Simulation summary

PBE+U run on SrLuFe2O5 (strontium lutetium iron oxide) (Pmma) finished: magnetic moment per atom = 0.00 Bohr magnetons per atom
SevenNet-l3i5 (machine-learned potential) run on CdAuAlO4 (cadmium gold aluminum oxide) (R3m) (remark: without LO-TO splitting) finished: highest Γ-point phonon frequency = 635 cm⁻¹
r²SCAN run on Ta3Nb4VN8 (Cm), -1.2% biaxial strain in the (001) plane finished: average DOS within approximately ±0.4 eV of the Fermi level = 0.089 states/eV per atom, total energy per atom referenced to zero strain = 7.066 meV atom⁻¹, direction-averaged in-plane stress σ_ip (positive for tension) = -9.352 GPa
LDA run on Zn3Cd2SeTe4 (R3m), uniaxial strain ∥ [1-100]: -1.6% finished: average electron effective mass = 0.06 m_e
LDA run on Y-Pt-Bi compound YPtBi (F-43m) finished: calculated density = 11.47 g cm⁻³, nearest-neighbor distance averaged over all atoms = 2.851 Å, unit-cell edge length a = 6.585 Å, mean distance d_avg of the 4 nearest atoms from the Y site = 2.851 Å [expt.: a = 6.652 Å (single crystal, 250 K, single-crystal X-ray diffraction)]
PBE+D2 run on zinc-blende GaAs (F-43m) finished: orientationally averaged effective hole mass (harmonic average) = 0.089 m_e [expt.: hole mass = 0.5 m_e (298 K)]
PBE+D3(BJ) run on cinnabar-type HgSe (P3221) (remark: doubtful) finished: average electron effective mass = 1.13 m_e [expt.: HgSe (F-43m): electron mass = 0.03 m_e (density-of-states)]
PET-MAD-S 1.6 (machine-learned potential) run on GaSBr, nanosheet, +1% in-plane biaxial strain finished: total energy per atom referenced to zero strain = 1.684 meV atom⁻¹, mean in-plane 2D stress (positive = tensile) = 0.906 N/m
PBEsol run on LiOH (R3m), uniaxial strain ∥ [0001]: -1.5% finished: atomic volume = 7.4 Å3/atom [expt.: unstrained LiOH (P4/nmm): volume = 9.08 Å³/atom (diffraction)]
rev-vdW-DF2 run on In3Cu5O4 (indium copper oxide) (Cm) finished: atomic volume = 16.1 Å3/atom
PBE run on In2GaAlO6 (indium gallium aluminum oxide) (P-6m2), biaxial ε_∥ = +3%, (11-20) plane finished: unit-cell edge length a = 3.384 Å, c = 12.49 Å, calculated density = 5.830 g cm⁻³, nearest-neighbor distance averaged over all atoms = 2.007 Å, shortest In–neighbor distance in the first coordination shell = 2.214 Å, longest In bond length in the first coordination shell = 2.266 Å
LDA run on SrSnO2 (P21/m) finished: aggregate shear-wave velocity V_S = 1.732 km/s, Debye characteristic temperature from elastic data = 217.3 K
PBE run on Fe4C (iron carbide) (P-43m), using the Fe4N cell parameters (remark: doubtful) finished: average DOS within approximately ±0.2 eV of the Fermi level = 0.982 states/eV per atom
r²SCAN run on zinc-blende InSb (F-43m) finished: Hill shear modulus = 22.15 GPa, Young's modulus (Voigt–Reuss–Hill average) = 56.59 GPa, second-order elastic constant C11 = 62.16 GPa, second-order elastic constant C12 = 32.44 GPa, second-order elastic constant C44 = 28.96 GPa, polycrystalline Poisson's ratio ν (Hill average) = 0.277 [expt.: shear modulus = 22.1 GPa (isotropic average of measured elastic constants), Young's modulus = 61.9 GPa (zincblende, isotropic polycrystal average), C11 = 67 GPa (zincblende, single crystal, 298 K, adiabatic), C12 = 36.5 GPa (single crystal, 298 K, adiabatic), C44 = 30.2 GPa (ZnS type, single crystal, adiabatic), Poisson's ratio = 0.298 (isotropic average of measured elastic constants)]
PET-OMat-S (machine-learned potential) run on TaTi3Si4 (tantalum titanium silicide) (Pmmm), uniaxial [100] strain of +3%, laterally clamped finished: total energy per atom referenced to zero strain = 9.631 meV atom⁻¹, uniaxial stress (tension positive) = 6.517 GPa
PBEsol run on Pd2Co2GeSi3 (Pm), using the Co2Ni2GeSi3 cell parameters finished: nearest-neighbor distance averaged over all atoms = 2.247 Å, mean distance d_avg of the 10 nearest atoms from the Pd site = 2.546 Å
r²SCAN run on AlBN2 (P3m1) finished: orientationally averaged effective hole mass (harmonic average) = 0.788 m_e
PBE run on rhombohedral NbLiO3 (R3c), [1-100], [0001] shear strain component = +4.5% finished: nearest-neighbor distance averaged over all atoms = 1.909 Å, shortest O–neighbor distance in the first coordination shell = 1.856 Å, longest O bond length in the first coordination shell = 2.275 Å
RPBE run on Pb2Se2VO8Cl (P21) finished: orientationally averaged effective hole mass (harmonic average) = 3.649 m_e
PBEsol run on NbWO4 (niobium tungsten oxide) (Cmmm), [001], [100] shear strain component = +4.5% (remark: doubtful: the average over energy may be far from the value at the Fermi level itself, and can even change the other way) finished: average DOS within approximately ±0.2 eV of the Fermi level = 0.474 states/eV per atom
r2SCAN+rVV10 run on GaBNP (P3m1) finished: unit-cell edge length a = 2.574 Å, c = 9.191 Å, calculated density = 3.951 g cm⁻³, nearest-neighbor distance averaged over all atoms = 2.030 Å
r²SCAN run on Cd4S3Te (P3m1), (0001) plane strained biaxially by -3.6%, remaining dimensions unchanged finished: total energy per atom referenced to zero strain = 31.34 meV atom⁻¹, direction-averaged in-plane stress σ_ip (positive for tension) = -5.122 GPa
PET-MAD-S 1.6 (machine-learned potential) run on Co-Ga-Al compound Co2GaAl (P4/mmm), biaxial ε_∥ = -1%, (110) plane finished: wavenumber of the lowest-lying optical phonon at the Brillouin zone centre (negative if imaginary) = 197.2 cm⁻¹
PBE+D3(BJ) run on HgLi4GeO4 (C2/m) finished: average DOS within approximately ±0.2 eV of the Fermi level = 0.164 states/eV per atom